Formula & Space group & Case & Theory & Remark & Result & measured \\
\hline
LiBiS₂ & I4₁/amd & - & r²SCAN, of the electrons alone, at long wavelengths & - & birefringence δ 1.406; refractive index (RI) 3.950 & - \\
LiSrSb & Pnma & - & HSE06+D3 & - & calculated VBM–CBM gap 1.1 eV & - \\
Na3Sm2(BO3)3 & Ama2 & - & DFT (r2SCAN) & - & calculated density 4.62 g/cc; energy relative to competing phases -6 meV per atom & - \\
LiSrBi₂Br & Cmcm & - & r²SCAN+rVV10 & - & calculated density 6.59 g/cc; energy relative to competing phases 99 meV per atom; energy of cohesion 3.06 eV/atom; Fermi-level density of states 0.28 per eV per atom & - \\
Li4Cd5V8O27 & P3 & - & hybrid DFT (HSE06) & - & calculated VBM–CBM gap 2.1 eV & - \\
InGa₃AsP₃ & Amm2 & - & r²SCAN+rVV10 & - & electron band mass 0.14 m₀ & - \\
DyCrO3 & Pnma & - & r²SCAN+U & - & calculated density 7.99 g/cc; energy relative to competing phases -68 meV per atom & density = 7850 kg/m³ \\
AlBr₃ & P2₁/c & - & r²SCAN+rVV10 & - & average volume per atom 32 A^3/atom & volume = 34.16 Å³/atom (293 K, diffraction) \\
gamma-NH4Br & P4/nmm & - & the Bethe-Salpeter equation (on r²SCAN's bands) & - & BSE-calculated electron–hole binding energy of the lowest-lying spin-singlet exciton 0.578 eV; E(first bright exciton) − E(S_1) 55 meV; total oscillator strength of the lowest bright exciton 1.97 per nm³ & - \\
Sr₂HfZrO₆ & I4/m & - & DFT (r2SCAN) & without LO-TO splitting & highest phonon wavenumber at q = 0 (without LO–TO splitting) 819 cm-1 & - \\
ZrNbC & Pnma & wavelength: 450, thickness: 10 & PBEsol, from the optical spectrum & - & free-carrier plasma energy 3.31 eV & - \\
AgIO₃ & Pbca & - & r²SCAN+D4 & - & calculated density 6.35 g/cc; energy relative to competing phases -52 meV per atom & AgIO3 (orthorhombic, Pca21): density = 5.89 g/cm³ \\
La₂ZnO₄ & I4/mmm & - & hybrid DFT (HSE06) & - & calculated lowest direct bandgap 4.33 eV; calculated density 7.02 g/cc; energy relative to competing phases 115 meV per atom & - \\
GaPO4 & P21/c & - & r²SCAN, of the electrons alone, at long wavelengths & - & refractive index (RI) 1.611; birefringence δ 0.033 & GaPO4 (cristobalite type): refractive index = 1.56 (at 589 nm) \\
KLiSe & P63/mmc & - & r²SCAN+rVV10 & - & formation energy -1.4 eV/atom & - \\
SrZnSb₂ & I4/mmm & - & r²SCAN+rVV10 & - & formation energy -0.7 eV/atom & - \\
Ca₂Al₃SiH₂ & P4mm & - & the learned potential PET-MAD, at its own relaxed structure and not DFT's & - & volume V after geometry optimisation with a machine-learned force field 17.56 A^3/atom; formation energy ΔE_f with structures relaxed and evaluated by a machine-learned interatomic potential -0.363 eV/atom; MLIP energy above competing phases (MLIP-relaxed structures) 68 meV per atom & - \\
BaAg₅ & P6/mmm & - & DFT (r2SCAN) & - & intermediate principal plasma energy normalized to the largest 0.56 & - \\
RbMoO₃Cl & Cm & - & r²SCAN, static, by perturbation theory & - & powder average of the second-order non-linear coefficient d at zero frequency 9.66 pm/V; largest static nonlinear optical coefficient d for parallel polarisations 14.29 pm/V & - \\
Hg2MoTe2O8 & C2/c & - & hybrid DFT (HSE06) & - & electronic part of the relative permittivity (ε_el) 3.03; min. optical phonon freq. (Γ point) 11 cm-1; maximum phonon frequency ω_max at Γ (with NAC) 958 cm-1 & - \\
HfTiPd₄Pt₂ & I4/mmm & - & DFT (r2SCAN) & - & calculated density 14.06 g/cc; energy of cohesion 5.72 eV/atom; Fermi-level density of states 0.195 per eV per atom & - \\
B2 TiOs & - & - & anisotropic Eliashberg theory in r²SCAN & - & anisotropic Eliashberg T_c (r2SCAN) 0.0 K & superconducting temperature = 0.46 K (B2) \\
ScGa₂AsO₆ & P3̄ & - & r²SCAN+D4 & - & formation energy -2.3 eV/atom & - \\
HfAuGa & P6̄m2 & - & DFT (r2SCAN) & - & average volume per atom 18 A^3/atom & - \\